Calculated properties

According to r2SCAN meta-GGA, tetragonal Nb2Te (P4/nmm) has an enthalpy of formation of -0.34 eV/atom. According to HSE06 hybrid DFT, tetragonal AgCuGa2Se4 (I-4) has a magnetic moment of 0.00 Bohr magnetons per atom. According to r2SCAN, of the electrons alone, at long wavelengths, rhombohedral TlScTe2 (R-3m) has a Δn of 0.116 and a refractive index n of 3.320. According to r2SCAN meta-GGA, BaTiSi3O9 (P63) has an enthalpy of formation of -3.17 eV/atom. At the an optimally tuned hybrid with spin-orbit coupling level, monoclinic Na3YIn2O6 (C2/m) shows a calculated E_gap of 4.90 eV. At the optB86b-vdW level, InSnSBr (Pmn21) shows a volume of 27.9 Å³ per atom. At the DFT-LDA level, rhombohedral Re4Tc (R-3m) shows a TD-DFT optical penetration depth δp at λ = 30.4 nm of 29.1 nm, a TD-DFT optical penetration depth δp at λ = 58.4 nm of 4.1 nm, a TD-DFT reflectivity R at λ = 30.4 nm of 0.17 % and a TD-DFT reflectivity R at λ = 58.4 nm of 49.5 %. According to optB86b-vdW, orthorhombic Cu5AuI6 (C222) has a volume of 27.1 Å³ per atom. At the r2SCAN, of the electrons alone level, tetragonal BiTe2O5Cl (P4/mmm) shows a Δn of 0.290 and a refractive index n of 2.661. At the HSE06 hybrid DFT level, orthorhombic Sr2SiS3F2 (Pnma) shows a calculated direct band gap of 4.58 eV. According to r2SCAN meta-GGA, trigonal Li2NiN (P-3m1) has a magnetic moment of 0.00 Bohr magnetons per atom. At the HSE06 hybrid DFT level, trigonal Ba2MnCd3Sb4 (P3m1) shows a calculated E_gap of 0.71 eV. According to r2SCAN meta-GGA, monoclinic Mg2Ti3O8 (C2/m) has a magnetic moment of 0.00 Bohr magnetons per atom. At the r2SCAN+rVV10 level, orthorhombic TlBi(IO3)4 (P21212) shows a density ρ of 6.61 g/cc, a decomposition energy (negative if stable) of 8 meV per atom and an E_coh per atom of 3.08 eV/atom. At the HSE06 hybrid DFT level, K3V5O14 (P31m) shows a calculated direct band gap of 3.61 eV. At the r2SCAN meta-GGA level, LiTlGe (F-43m) shows an enthalpy of formation of -0.11 eV/atom. At the r2SCAN meta-GGA level, orthorhombic YbPdSn2 (Cmcm) shows a density ρ of 9.48 g/cc, a decomposition energy (negative if stable) of -2 meV per atom, an E_coh per atom of 3.86 eV/atom and a N(EF) of 0.50 per eV per atom. At the r2SCAN meta-GGA level, tetragonal PbTiO3 (P4mm) (temperature: 300, carriers: holes, doping: 19) shows a hole drift mobility along the second-best axis at T = 300 K from AMSET of 57 cm²/(V s), a POP share of the total hole scattering rate at 300 K (pure crystal) of 72 %, a polar optical phonon scattering rate of holes in the pure crystal at 300 K of 44.2 per ps, a μh (p = 10¹⁹ cm⁻³, 300 K, AMSET) of 77 cm²/(V s), a σ (p = 10¹⁹ cm⁻³, 300 K, AMSET) of 123 S/cm and a peak p-type ZT at 300 K with an assumed lattice thermal conductivity of 0.28. According to r2SCAN meta-GGA, tetragonal Sr(PF6)Cl (P4/nmm) has a r2SCAN high-frequency relative permittivity of 2.20. At the derived from a calculation of effective masses (r2SCAN on HSE06+D3's structure, without spin-orbit coupling) level, orthorhombic HfSnTe4 (Cmc21) shows an average in-plane hole effective mass (r2SCAN) of 0.36 m_e. According to r2SCAN+rVV10, tetragonal NaGaSi2N4 (I-4) has a density ρ of 4.04 g/cc, a decomposition energy (negative if stable) of 159 meV per atom and an E_coh per atom of 5.10 eV/atom. According to HSE06 hybrid DFT, orthorhombic PbGa2O4 (Ama2) has a calculated E_gap of 4.84 eV. According to r2SCAN+rVV10, trigonal Ag3O (P-31m) has a spectral bandwidth of optical hyperbolicity of 0.00 eV, a metric chroma (C*) of 5, a CIE 1976 lightness (L*) of 69, an a* of 0.00, a CIELAB b* of -5 and a minimum plasma energy over polarizations of 1.73 eV. At the r2SCAN meta-GGA level, cubic ThTe (Fm-3m) shows a volume of 31.6 Å³ per atom. When ThTe (Pm-3m) is measured, the volume is 28.02 Å³/atom (diffraction). According to DD-r2SCANH with spin-orbit coupling, tetragonal Ba2YTaO6 (I4/m) has a calculated E_gap of 5.99 eV. Experimentally, Ba2YTaO6 (Fm-3m) has a band gap of 4.6 eV (powder, diffuse reflectance). According to G0W0 with spin-orbit coupling, monoclinic RbGeH3 (P21/m) has a calculated E_gap of 4.46 eV. According to r2SCAN meta-GGA, Cs2Rb2HgO2 (P3m1) has a volume of 32.2 Å³ per atom. According to r2SCAN+D4, averaged at 300 K, WMoS4 (P-6m2) has an average effective mass of holes of 0.74 m_e. At the r2SCAN meta-GGA level, hexagonal HfTaB4 (P6/mmm) shows a magnetic moment of 0.00 Bohr magnetons per atom. At the HSE06 hybrid DFT level, rhombohedral GaGeSiP (R3m) shows a calculated E_gap of 1.44 eV. According to HSE06 hybrid DFT, BaCa3Te4 (P63/mmc) has a calculated E_gap of 2.09 eV. At the r2SCAN meta-GGA level, ThSbTe (P4/nmm) shows a resistivity ρ at 300 K of 31.3 uOhm cm.